cubic Sn4AsP3 (Pm-3m, No. 221) | r2SCAN | cell volume per atom 22.0 Å³/atom
trigonal manganese(II) selenide (MnSe) (P-3m1, No. 164), biaxially strained by +2% in the (0001) plane | rev-vdW-DF2 (remark: doubtful: it relaxed to a cell whose proportions differ from the given one's by over 8%) | computed E_gap 0.45 eV [observed: unstrained MnSe (NaCl type, Fm-3m): band gap = 2.5 eV]
tetragonal Fe5CoRh2 (I4/mmm, No. 139), biaxially strained by -2.25% in the (001) plane | r2SCAN | near-Fermi-level density of states (DOS, window half-width ≈ 0.2 eV) 0.288 states/eV per atom | electron spin polarization in an energy window around E_F -12.93 % | highest spin magnetic moment among all atomic sites 3.181 μB | strain energy 11.87 meV per atom | avg. in-plane stress (+ = tension) -6.672 GPa
monoclinic Ga2Al2N3P (Cm, No. 8), under uniaxial strain of -2% in the [001] direction | PBEsol | cell volume per atom 12.8 Å³/atom
yttrium ruthenate pyrochlore, biaxially strained by -2% in the (001) plane | optPBE-vdW | near-Fermi-level density of states (DOS, window half-width ≈ 0.4 eV) 0.726 states/eV per atom | electron spin polarization in an energy window around E_F -13.38 % | highest spin magnetic moment among all atomic sites 0.322 μB [observed: unstrained Y2Ru2O7 (cubic pyrochlore, Fd-3m): ordered moment = 1.36 μB (for Ru, neutron powder diffraction)]
orthorhombic iron monoboride (FeB) (Cmcm, No. 63), under uniaxial strain of +1.5% in the [010] direction | PBEsol | cell volume per atom 7.8 Å³/atom [observed: unstrained FeB (Pnma): volume = 8.23 Å³/atom (300 K, diffraction)]
TiTa4 (Fmmm) | MACE-MPA-0 (machine-learned potential) | Voigt–Reuss–Hill shear modulus 27.25 GPa | aggregate Young's modulus Y (VRH) 77.48 GPa | Poisson's ratio ν_H in the Hill approximation 0.422 | longitudinal acoustic velocity (polycrystalline average) 3.762 km/s | aggregate shear-wave velocity V_S 1.383 km/s | Debye temperature (elastic) 178.4 K
rhombohedral PuCo3 (R-3m, No. 166), biaxially strained by +1.5% in the (0001) plane | LDA (remark: doubtful) | net spin moment 0.43 Bohr magnetons per atom
monoclinic Zr2VS4Te2 (Cm, No. 8) | r2SCAN+D3(BJ) | cell volume per atom 24.8 Å³/atom
orthorhombic BaAg2AlSe4 (I222, No. 23) | PBEsol | formation energy from the elements -0.83 eV atom⁻¹
orthorhombic HfSi3C4 (Amm2, No. 38) | LDA | orientationally averaged effective hole mass (harmonic average) 1.671 m_0
Pb3SrTa2O9 (P-3m1) | MS1 | cell volume per atom 16.0 Å³/atom
tetragonal silver bismuth telluride (AgBiTe2) (P4/mmm, No. 123) | HSE06 (remark: doubtful: it includes the strain energy of another functional's geometry) | energy relative to the R3m phase -20.70 meV per atom
rhombohedral Cs3RhF6 (R-3, No. 148) | BLYP (remark: doubtful: it includes the strain energy of another functional's geometry) | energy relative to the C2/m phase -0.11 meV per atom
tetragonal MnRu2PtNi4 (P4/mmm, No. 123), keeping the MnFe2PtNi4 lattice | LDA | net spin moment 0.15 Bohr magnetons per atom
orthorhombic LaTiNi (Pnma, No. 62) | r2SCAN+rVV10 | computed E_gap 0.00 eV
trigonal GeTiS2Te2 (P-3m1, No. 164) | PET-OMat-S (machine-learned potential) (remark: doubtful: it includes the strain energy of another functional's geometry) | formation energy from the elements -0.42 eV atom⁻¹
Pb2Hg3S2Te3 (Imm2), at 6 GPa | WC | near-Fermi-level density of states (DOS, window half-width ≈ 0.2 eV) 0.249 states/eV per atom
tetragonal NiPtIr6 (P4/nmm, No. 129) | r2SCAN | near-Fermi-level density of states (DOS, window half-width ≈ 0.4 eV) 1.101 states/eV per atom | electron spin polarization in an energy window around E_F -3.94 % | highest spin magnetic moment among all atomic sites 0.874 μB
rhombohedral KScIn2Br6 (R3, No. 146) | PET-OMat-S (machine-learned potential) | cell volume per atom 37.8 Å³/atom
monoclinic BWO (Bi2WO6) (C2/m, No. 12), biaxially strained by -3% in the (100) plane | r2SCAN | cell length a 16.71 angstrom | unit-cell parameter b 3.704 angstrom | c-axis lattice parameter 8.006 angstrom | theoretical density 9.526 g/cc | nearest-neighbor distance averaged over all atoms 2.038 angstrom | shortest bond length from Bi to its first coordination sphere 2.276 angstrom [observed: unstrained Bi2WO6 (Pca21): density = 9.5 g/cm³]
tetragonal LiMnAs (P4/nmm, No. 129), biaxially strained by -1% in the (100) plane | LDA | net spin moment 0.00 Bohr magnetons per atom
trigonal CsCdBiBr6 (P-31c, No. 163) | PET-MAD-S 1.6 (machine-learned potential) | lowest Γ-point phonon frequency excluding acoustic modes (imaginary reported as negative) 14.85 1/cm
orthorhombic BeHgGe2P4 (Ama2, No. 40) | HSE06 | formation energy from the elements -0.11 eV atom⁻¹
trigonal CsHgGaF6 (P312, No. 149), applied [11-20]–[1-100] shear of +1.5% | PBEsol | strain energy 0.126 meV per atom | shear stress τ 0.120 GPa
orthorhombic Ti2NbMoS8 (Pmm2, No. 25), under uniaxial strain of +2% in the [100] direction | PBEsol | near-Fermi-level density of states (DOS, window half-width ≈ 0.4 eV) 0.515 states/eV per atom
Zr2N2Te (Immm) | LDA | strong-absorption onset (α = 10 μm⁻¹) 2.234 eV | optical reflectance for 589 nm light 37.08 % | n(589 nm) 4.101 | k (589 nm) 0.228 | n(193 nm) 2.062 | k (193 nm) 1.565
palmierite-type Ba3Nb2O8 | HSE06 | cell volume per atom 17.5 Å³/atom [observed: volume = 17.29 Å³/atom (diffraction)]
monoclinic Si3Ge4 (C2/m, No. 12), under 4 GPa pressure | PBEsol (remark: doubtful) | effective mass of electrons 0.26 m_0
rhombohedral Zn3GaFeO6 (R3m, No. 160), keeping the Zn3InFeO6 lattice | PBEsol | net spin moment 0.25 Bohr magnetons per atom
tetragonal Y2Co3RuGe4 (P-4m2, No. 115) | PBEsol | electron spin polarization in an energy window around E_F 26.19 % | Voigt–Reuss–Hill shear modulus 64.39 GPa | aggregate Young's modulus Y (VRH) 167.2 GPa | C11 206.3 GPa | C12 75.88 GPa | C13 117.6 GPa
cubic Ir7Co (Fm-3m, No. 225) | r2SCAN | near-Fermi-level density of states (DOS, window half-width ≈ 0.2 eV) 0.826 states/eV per atom | electron spin polarization in an energy window around E_F -5.90 % | Voigt–Reuss–Hill shear modulus 221.5 GPa | aggregate Young's modulus Y (VRH) 548.7 GPa | C11 574.5 GPa | C12 237.7 GPa